monoclinic SrGeP₂O₈ (space group C2/m), -1.2% biaxial strain parallel to (001) by r2SCAN => lattice constant a 7.758 Å, lattice constant b 5.027 Å, lattice constant c 7.404 Å, density 4.041 g/cm³, mean distance to the nearest neighbour 1.639 Å, shortest distance from P to its first shell of neighbours 1.505 Å
orthorhombic NiPt (space group Pmmn), uniaxially strained by -2% along [001] by PBEsol => density of states within about 0.2 eV of the Fermi level 1.483 states/eV per atom, spin polarisation near the Fermi level -56.06 %, largest spin moment on one atom 0.727 μB, magnetocrystalline anisotropy (positive for an easy axis) 0.585 meV/atom, magnetocrystalline anisotropy per volume (positive for an easy axis) 7.295 MJ/m³, orbital moment of the most magnetic element 0.024 μB; vs expt.: unstrained Ni0.5Pt0.5 (alloy, Fm-3m): ordered moment 0.28 μB (for Ni, magnetic diffuse neutron scattering)
MgCdScN (space group P21/m), Pm order with 56% unlike pairs by AM05 => theoretical band gap 0.00 eV
cubic In₅CaO₈ (space group F4̄3m) by MACE-MPA-0 (machine-learned potential) => formation energy -1.88 eV/atom
WMoO6 (space group P4/mmm) by PET-OMAD-S (machine-learned potential) => elastic constant C44 64.14 GPa, Poisson's ratio (Hill average) 0.275, longitudinal speed of sound in a polycrystal 8.239 km/s, transverse speed of sound in a polycrystal 4.591 km/s, elastic Debye temperature 636.0 K
L12 TiPt3 (space group Pm-3m), -0.5% uniaxial strain along [001] by HSE06 => theoretical band gap 0.00 eV
trigonal ordered Hf₀.₅Ti₂.₅C₂ (space group P3m1), P = 4 GPa by LDA => density of states within about 0.2 eV of the Fermi level 0.335 states/eV per atom
hexagonal Al₄Hf₅ (space group P6₃/mcm) by HSE06 => density of states within about 0.4 eV of the Fermi level 0.601 states/eV per atom
hexagonal BiAgCa (space group P6₃mc), P = 6 GPa by PBEsol => volume 23.3 Å³/atom
D019 Co₃W (space group P6₃/mmc), opposite spins on successive (0001) layers by TM => net magnetic moment 0.00 μB/atom
MnNi5 (space group Imm2), on the lattice of MnPd5 by HSE06 => net magnetic moment 0.78 μB/atom
C14H8Se2 (space group P21/c) by HLE17 => theoretical smallest direct gap 2.591 eV
triclinic C₁₀H₈Br₂F₂Sb₂Pt (space group P1̄), +2% biaxial strain parallel to (100) by optB88-vdW => theoretical smallest direct gap 0.579 eV
orthorhombic Sn₂Mo (space group Fddd) by HSE06 => formation energy 0.01 eV/atom
tetragonal Al₅NiTi₄ (space group P4/mmm) by r2SCAN+rVV10 => volume 15.1 Å³/atom
orthorhombic AlFe₂B₂ (space group Cmmm), uniaxially strained by +1.2% along [100] by CHGNet 0.3.0 (machine-learned potential) => volume 9.1 Å³/atom; vs expt.: unstrained AlFe2B2 (Cmmm): volume 9.28 Å³/atom (diffraction)
tetragonal Mo₃HfN₂ (space group P4mm) by PBEsol => density of states within about 0.2 eV of the Fermi level 0.491 states/eV per atom, shear modulus (Hill average) 147.7 GPa, Young's modulus (Hill average) 379.7 GPa, elastic constant C11 491.9 GPa, elastic constant C12 223.1 GPa, elastic constant C13 177.4 GPa
monoclinic ordered In₀.₂₅Al₀.₇₅As₀.₁₂₅P₀.₁₂₅Sb₀.₇₅ (space group Cm), -4.5% biaxial strain parallel to (001) by HSE06 => theoretical smallest direct gap 0.468 eV, energy relative to the unstrained cell 48.07 meV/atom, mean in-plane stress, positive in tension -6.339 GPa
Y3HfO (space group Pm-3m) by PBEsol => formation energy -1.11 eV/atom
cubic RuY (space group Pm3̄m), uniaxially strained by -1.5% along [111] by PBEsol => volume 18.8 Å³/atom
trigonal GaCrMoC (space group P3̄m1) by r2SCAN => lattice constant a 2.938 Å, lattice constant c 12.88 Å, density 7.919 g/cm³, mean distance to the nearest neighbour 2.189 Å
hexagonal ReMoS₄ (space group P6̄m2), at the lattice parameters of MoReSe₄ by rev-vdW-DF2 => theoretical band gap 0.00 eV
rhombohedral ScGeSbSe₄ (space group R3m), +1.6% biaxial strain parallel to (0001) by rev-vdW-DF2 => volume 25.3 Å³/atom
Ag3AsSe4 (space group P-43m) by PBEsol => lowest optical phonon at the zone centre (negative if imaginary) 21.86 cm⁻¹
monoclinic Bi₂Ba₂O₅ (space group P2₁/c), uniaxially strained by +1.5% along [010] by r2SCAN => hole mass (harmonic mean over directions) 1.489 m_e, energy relative to the unstrained cell 0.962 meV/atom, uniaxial stress, positive in tension 1.107 GPa
monoclinic ordered Ge₀.₆Sn₀.₄S₀.₆Te₀.₄ (space group Cm) by PBEsol => density 5.600 g/cm³, mean distance to the nearest neighbour 2.651 Å, lattice constant a 7.168 Å, lattice constant b 4.045 Å, lattice constant c 16.62 Å, β of the conventional cell 96.94 °
tetragonal CuMgBa₆ (space group I4/mmm) by HSE06 => formation energy 0.03 eV/atom
monoclinic Al₇NiRh₂Ru₄ (space group C2/m), P = 3 GPa by HISS => density of states within about 0.4 eV of the Fermi level 0.181 states/eV per atom
trigonal Hf₄Si₂CP (space group P3̄m1) by r2SCAN => density 9.985 g/cm³, mean distance to the nearest neighbour 2.508 Å, lattice constant a 3.440 Å, mean distance from the P site to its 6 nearest neighbours 2.524 Å
NbCu2Al (space group Fm-3m) by PET-OMat-S (machine-learned potential) => volume 14.2 Å³/atom
UCo4B (space group P6/mmm) by LDA (remark: doubtful) => net magnetic moment 0.12 μB/atom
tetragonal Ag₃Ir₄W (space group I4/mmm) by TM => formation energy 0.34 eV/atom